Computed values

CoSeO4·5H2O [P-1, #2]
functional: r²SCAN+U
mass density: 2.56 g/cc
energy relative to competing phases: 1 meV atom⁻¹
lab value: density 2.512 g/cm³ (triclinic)

MoMgF6 [R-3, #148]
functional: the RPA on the spins' coupling (on r²SCAN+U's orbitals)
remark: too small to rank the orders
FM stabilisation energy in the random-phase approximation (RPA): 0.0 meV per magnetic atom

β-Si3N4 [P63/m]
functional: diffusion Monte Carlo on cohesion (with LDA's fixed nodes)
DMC atomization energy per atom: 6.10 eV per atom
lab value: Si3N4 (α, P31c): cohesive energy 3993.2 kJ/mol, or 5.9124 eV per atom

AgBC4N4 [P-43m]
functional: the RPA on the bulk modulus (on r²SCAN's orbitals)
bulk modulus in the random-phase approximation: 31.8 GPa

CsSb5Te8 [C2/m]
functional: r²SCAN+rVV10
bulk modulus: 27 GPa

Rh9Tb2B6 [P6/mmm, #191]
functional: DFT (r2SCAN)
volume per atom: 13 Å³ per atom

Ti2CrRh [P4/mmm], (103) surface
functional: DFT (r2SCAN)
workfunction: 4.1 eV

Ga2Fe5B2 [Cmce, #64]
functional: DFT (r2SCAN)
net magnetization: 0.0 μ_B/atom

CuAsTe [Pnma, #62]
functional: r²SCAN+rVV10
G-modulus: 23 GPa
Young modulus: 61 GPa

Fe3B2 [P4/mbm, #127]
functional: DFT (r2SCAN)
volume per atom: 9 Å³ per atom

Nd3Cu3Bi4 [I-43d], (111) surface
functional: DFT (r2SCAN)
surface formation energy: 1.0 J m⁻²

Al5NbTi2 [I4/mmm, #139]
functional: DFT (r2SCAN)
G-modulus: 83 GPa
Young modulus: 204 GPa

Ir2NiBa [R3m, #160]
functional: DFT (r2SCAN)
bulk modulus: 102 GPa

A-type Sc2O3
functional: diffusion Monte Carlo on cohesion (with LDA's fixed nodes, against r²SCAN)
ΔE_coh (DMC − DFT): -0.15 eV per atom

orthorhombic Ba2SiO4 [Pnma, #62]
functional: the RPA on formation and cohesion (on r²SCAN's orbitals)
random-phase-approximation (RPA) formation energy: -3.30 eV per atom
RPA cohesive energy: 5.86 eV per atom
lab value: formation enthalpy -2287.8 kJ/mol (298 K)

NiAs-type PtBi [P63/mmc], (11-20) surface
functional: DFT (r2SCAN)
workfunction: 4.4 eV

ScNiGa5 [P4/mmm]
functional: DFT (r2SCAN)
heat of formation: -0.5 eV per atom

Ga3Ti2Hf3 [P63/mcm, #193]
functional: DFT (r2SCAN)
mass density: 9.63 g/cc
energy relative to competing phases: -49 meV atom⁻¹
atomisation energy per atom: 5.18 eV per atom
DOS at the Fermi level: 0.55 per eV per atom

K3As [P63/mmc, #194]
functional: r²SCAN+rVV10
bulk modulus: 16 GPa

α-iodic acid (HIO3)
functional: DFT (r2SCAN)
volume per atom: 13 Å³ per atom
lab value: volume 12.29 Å³/atom (diffraction)

HoTa7O19 [P-6c2]
functional: DFT (r2SCAN)
remark: 4f moments left out
net magnetization: 0.0 μ_B/atom

CuNd3Si3 [Imm2, #44]
functional: ab initio molecular dynamics (r²SCAN, at a learned potential's melting point)
V_solid at the calculated melting point T_m (ab initio MD): 24.01 Å³ per atom

ZnMn3C [Pm-3m, #221]
functional: DFT (r2SCAN)
remark: the magnetic order is undecided
unsigned degree of spin polarisation at E_F: 13 %
energy of the lowest non-ferromagnetic order relative to the ferromagnetic state: 2 meV per magnetic atom

cubic BiLi3(1 1 1) surface
functional: DFT (r2SCAN)
remark: may be polar
surface formation energy: 0.7 J m⁻²